First-principles data

| Compound | Symmetry | Case | Functional | Calculated lowest direct band-gap energy E_dir [eV] | measured |
|---|---|---|---|---|---|
| LiC | Immm | +4.5% biaxial strain in the (001) plane | GW (G0W0 from PBE) | 6.016 | - |
| cubic aluminum trifluoride | - | +1% (001) biaxial strain | GW (G0W0 from PBE) | 13.19 | unstrained AlF3 (R-3c): band gap 11.0 eV (approximate value) |
| cubic Ba2ZrSnO6 | Fm-3m, no. 225 | -1.5% strain applied along the [111] axis | PBE | 3.880 | unstrained BaZr0.5Sn0.5O3 (alloy, Pm-3m): band gap 4.2 eV (UV-vis diffuse reflectance at room temperature) |
| monoclinic CdAl4O7 | C2/c, no. 15 | - | AM05 | 3.119 | - |
| tetragonal La2ScAlO6 | P4/mmm, no. 123 | - | vdW-DF2 | 3.115 | - |
| rhombohedral ordered NaTa0.5Nb0.5O3 | R3, no. 146 | (0001) in-plane biaxial strain of +3%, no out-of-plane cell relaxation | HSE06@PBE | 4.518 | - |
| rhombohedral La2PbTiO6 | R-3, no. 148 | - | r²SCAN0 | 4.162 | - |
| HfSiC2 | P3m1 | - | PBEsol | 0.752 | - |
| tetragonal ordered ZnSe0.8Te0.2 | I-4m2, no. 119 | - | HSE06 | 2.076 | - |
| tetragonal CdTeMoO6 | P-421m, no. 113 | - | HSE06@PBE | 4.717 | band gap 3.59 eV (tetragonal) |
| monoclinic InAl2N3 | Cc, no. 9 | +0.75% (010) biaxial strain | PBE0@PBE | 3.834 | - |
| rhombohedral Bi2S3 (bismuth trisulfide) | R-3m, no. 166 | - | optB88-vdW | 0.531 | Bi2S3 (Pnma): smallest direct gap 1.7 eV (electrodeposited film) |
| cubic CaTe2 | Pa-3, no. 205 | - | TASK | 2.523 | - |
| rhombohedral Mg2GeHfO6 | R3, no. 146 | - | PBEsol | 4.024 | - |
| K6ZnTe4 | P63mc | - | PBE | 1.616 | - |
| wurtzite aluminum arsenide | P63mc, no. 186 | - | GW (G0W0 from PBE) | 2.461 | AlAs (phase not stated): smallest direct gap 3.13 eV (4 K) |
| trigonal LiBS2 (lithium metathioborate) | P3m1, no. 156 | - | HSE06@PBE | 2.405 | - |
| monoclinic ordered Cs1.5K0.5AgSb | Pm, no. 6 | +3% (001) biaxial strain | PBE | 1.021 | - |
| monoclinic ordered In0.5Ga0.25Al0.25N | Cm, no. 8 | -1% (001) biaxial strain | HSE06@PBE | 1.740 | - |
| orthorhombic Ga6NP5 | C222, no. 21 | - | HSE06@PBE | 1.501 | - |
| monoclinic ordered Zn0.5Cd0.5S0.5Se0.5 | Pm, no. 6 | +1% strain applied along the [010] axis | r²SCAN | 1.437 | Zn0.5Cd0.5S0.5Se0.5 (wurtzite, P63mc): band gap 2.45 eV (film, 300 K, optical transmission) |
| calcite-type aluminum orthoborate | R-3c, no. 167 | - | HSE06@PBE | 8.102 | - |
| trigonal CdZn5S3Se3 | P3m1, no. 156 | [1-100]–[11-20] shear strain: +2.25% | HSE06@PBE | 2.043 | - |
| tetragonal ordered YSc0.5Ga0.5N2 | P4mm, no. 99 | - | r²SCAN0 | 2.411 | - |